First-principles data

Compound, Symmetry, Theory, Volume per atom [Å³ per atom], measured
NbSe2, No. 194, vdW-DF-cx, 20.9, volume 21.44 Å³/atom (diffraction)
RaSc2Os, No. 129, r²SCAN, 34.0, -
CaMgCl4, No. 88, r²SCAN+rVV10, 23.6, -
BSe, No. 166, r²SCAN+rVV10, 16.2, -
Al8C3N4, No. 166, HSE06, 11.0, volume 10.93 Å³/atom (diffraction)
Ni5As4S2, P-3m1, r²SCAN, 14.8, -
Ti4Co7Si6, No. 229, r²SCAN, 12.1, -
Th2ZrN3, No. 164, r²SCAN, 15.3, -
CaThSb2, No. 123, r²SCAN, 32.7, -
Ni9Au2O13, No. 8, r²SCAN, 10.9, -
Li2SrGeTe4, No. 121, r²SCAN+rVV10, 30.1, -
Mn4GaB4, No. 71, r²SCAN, 9.3, -
YBiO3, R3c, r²SCAN, 15.9, -
Y2ZrO5, No. 62, r²SCAN, 11.8, -
Y11ThTa3TcO28, No. 3, r²SCAN, 13.3, -
Sn3Nb4O16, No. 71, HSE06, 12.3, -